| crystal | space group | system | experiment | theory | volume [Å³/atom] |
|---|---|---|---|---|---|
| HfNb3 | P-6m2 | - | - | PBEsol | 19 |
| BiSb | F-43m | - | - | MACE-MPA-0 (machine-learned potential) | 46 |
| AuC6 | P6/mmm | - | - | PBEsol | 12 |
| Pb2NBr | R-3m | - | - | PET-MAD-S 1.6 (machine-learned potential) | 24 |
| PdNiSi2 | Pmn2_1 | - | - | PBE | 14 |
| PbSnS2 | R-3m | - | - | LDA | 24 |
| 2H-TaS2 | - | - | volume = 19.18 Å³/atom (diffraction) | PBE+D3(BJ) | 19 |
| BaCuP | P6_3/mmc | - | - | PBE | 24 |
| TiNbO4 | P-4m2 | at 6 gigapascals | - | PET-OMat-S (machine-learned potential) | 10 |
| SnWO5 | Amm2 | - | - | PBEsol | 14 |
| HfMoP2 | Imm2 | - | - | SevenNet-0 (machine-learned potential) | 16 |
| ordered Si0.5Ge0.5 | R-3m | - | - | LDA | 21 |